Calculated properties

| Formula | Space group | System | measured | Functional | Remark | Result |
|---|---|---|---|---|---|---|
| LiLaC$_{2}$O$_{6}$ | C2/c, monoclinic | - | - | r2SCAN+rVV10 | - | total magnetic moment per atom 0.00 μ_B/atom |
| beta-Mg$_{24}$Y$_{5}$(110) slab | - | - | - | r2SCAN | on (110), next to Mg and Y | adsorption energy ΔE$_{ads}$ of CH$_{4}$ dissociated into neighboring fragments, calculated with r2SCAN -0.63 eV |
| SnHgAg$_{2}$Te$_{4}$ | I$\bar{4}$, tetragonal | - | - | r2SCAN+rVV10 | - | V/N 33.4 Å^3/atom |
| perovskite TiSmO$_{3}$ | - | - | - | HSE06 | - | formation energy from the elements -3.39 eV/atom |
| TaLu$_{3}$O$_{7}$ | C222$_{1}$, orthorhombic | F$_{O}$ | - | the study of a defect in HSE06 (in r2SCAN's lattice) | - | donor level below the CBM (HSE06) 1.36 eV; HSE06 defect acceptor level above the VBM 3.76 eV; HSE06 ionization energy of the deepest defect level, measured from the nearer band edge 1.36 eV |
| TiNbRu2 | Fm-3m | - | - | r2SCAN+rVV10 | - | total magnetic moment per atom 0.00 μ_B/atom |
| Sr$_{5}$Si$_{2}$N$_{6}$ | P2$_{1}$2$_{1}$2$_{1}$, orthorhombic | - | - | r2SCAN | - | K$_{0}$ 83 GPa |
| InBiTe | Pnma, orthorhombic | - | - | r2SCAN | - | electron density-of-states effective mass 0.38 m_e; m*$_{DOS}$,h 1.46 m_e; r²SCAN mean hole effective mass m$_{h}$* 0.64 m_e; minimum interband spacing to the next-higher band over near-edge electron states 0.67 eV; effective electron mass m$_{n}$* in the direction of lowest mass 0.09 m_e; maximum directional electron effective mass 0.85 m_e |
| In$_{2}$Nb$_{5}$ | I4/mmm, tetragonal | - | - | r2SCAN+rVV10 | - | formation energy from the elements -0.08 eV/atom |
| beta-gadolinium molybdate | P$\bar{4}$2$_{1}$m, tetragonal | - | Gd2Mo3O12 (phase not stated): density 4.6 g/cm³ | r2SCAN+U | - | density 4.47 g/cc; formation energy with respect to competing phases 12 meV/atom |
| Tl2MgF8 | C2/m | - | - | r2SCAN+rVV10 | - | modulus of rigidity (G) 33 GPa; modulus of elasticity in tension 86 GPa |
| CuTaTi(102) slab | P4/nmm, tetragonal | - | - | r2SCAN | - | surface energy per unit area 2.38 J/m^2 |
| RhTa$_{5}$ | C2/m, monoclinic | Be$_{i}$ | - | r2SCAN | - | binding energy of an extra beryllium atom to the host lattice -1.50 eV; relaxation volume of one Be interstitial 11.3 Å³; change in the cell's net magnetic moment due to a single beryllium interstitial 0.00 μB |
| V3S4 | P63/m | - | - | r2SCAN | - | density 3.62 g/cc; formation energy with respect to competing phases 47 meV/atom; cohesion energy 4.95 eV/atom; density of states at the Fermi level 0.15 per eV per atom |
| NbGdNaKO$_{5}$(101) slab | P4/nmm, tetragonal | - | - | r2SCAN | - | ionization potential (IP) 4.24 eV |
| B1 hafnium mononitride | - | - | linear thermal expansion coefficient 6.9 10⁻⁶/K (cubic B1, 273 to 1273 K) | r2SCAN | - | r2SCAN full-QHA average linear CTE at 300 K 7.1 ×10⁻⁶ K⁻¹; fraction of the positive contribution to thermal expansion canceled by modes with negative Grüneisen parameters at 300 K (r2SCAN) 0.00 % |
| Ti$_{8}$Ca$_{3}$SrF$_{40}$ | Cm, monoclinic | - | - | PBE0 | - | density 2.67 g/cc; formation energy with respect to competing phases 21 meV/atom |
| Zr$_{8}$ZnPb$_{7}$O$_{24}$ | P1, triclinic | - | - | B3LYP | - | V/N 15.0 Å^3/atom |
| PdCa$_{2}$Ba | Cmcm, orthorhombic | - | - | r2SCAN+rVV10 | - | modulus of rigidity (G) 11 GPa; modulus of elasticity in tension 27 GPa |
| Sc$_{2}$GeTe$_{4}$ | R$\bar{3}$m, rhombohedral | V$_{Te}^{0}$ | - | r2SCAN | - | vacancy-induced Δμ$_{tot}$ 0.00 μB |
| Ta4NbRh | Cmmm | - | - | r2SCAN | - | total magnetic moment per atom 0.00 μ_B/atom |
| cubic niobium(IV) carbide | - | - | band gap 0 eV (a metal, no gap) | r2SCAN+rVV10 | - | calculated electronic band gap 0.00 eV |
| CrNa$_{4}$O$_{4}$ | P$\bar{1}$, triclinic | - | - | r2SCAN | - | V/N 13.5 Å^3/atom |
| ZnCaSi | P6$_{3}$/mmc, hexagonal | - | - | r2SCAN+rVV10 | - | V/N 20.8 Å^3/atom |
| ReSr$_{2}$N$_{3}$ | C2/c, monoclinic | - | - | r2SCAN | - | modulus of rigidity (G) 61 GPa; modulus of elasticity in tension 153 GPa |
| Bi$_{4}$Pd$_{4}$Zr$_{3}$ | I$\bar{4}$2m, tetragonal | - | - | r2SCAN | - | formation energy from the elements -0.60 eV/atom |
| Ga$_{2}$BaTe$_{2}$Se$_{2}$(011) slab | Cccm, orthorhombic | - | - | the study of adsorption in HSE06+D4 (starting from r2SCAN+rVV10's structures) | - | energy of adsorption of oxygen from D4-corrected HSE06 1.15 eV; energy of adsorption of sulfur from D4-corrected HSE06 -0.24 eV; E$_{ads}$(O) − E$_{ads}$(S) (HSE06+D4) 1.394 eV |
| olivine-type cadmium orthogermanate | - | - | - | r2SCAN+rVV10 | - | CB to CB+1 separation ΔE at the CBM k-point 2.16 eV; minimum energy spacing between the highest and second-highest valence bands near the band edge 0.00 eV; minimum eigenvalue of the hole effective-mass tensor 1.10 m_e; largest principal effective mass of holes 6.63 m_e; absolute VBM offset between spin channels 0.00 eV; energy separation to the next band at the valence band maximum 0.06 eV |
| Au$_{8}$NiCs$_{8}$I$_{15}$Br$_{8}$ | P1, triclinic | - | - | r2SCAN+rVV10 | - | V/N 38.1 Å^3/atom |
| CoZr$_{2}$As | P2$_{1}$/m, monoclinic | - | - | r2SCAN | - | elongation of the Wulff shape 1.03; equilibrium crystal shape (ECS) flatness 1.02; relative area of the most exposed facet family in the Wulff construction 28.7 %; Wulff-shape surface energy Σγ_hkl A$_{hkl}$/ΣA_hkl 1.57 J/m^2; formation energy of a 5 nm nanoparticle -0.595 eV/atom; Wulff crystal sphericity 0.92 |
| FeCo8Ni23 | P4/mmm | - | - | r2SCAN | - | site magnetic moment (max.) 3.03 μB; net magnetization 1.21 T; modulus of the electron spin polarization P(E$_{F}$) 77 %; energy of the lowest non-ferromagnetic order relative to the ferromagnetic state 40 meV per magnetic atom |
| Ti$_{2}$CrO$_{5}$ | Cmcm, orthorhombic | - | - | r2SCAN+U | - | density 4.03 g/cc; formation energy with respect to competing phases 73 meV/atom |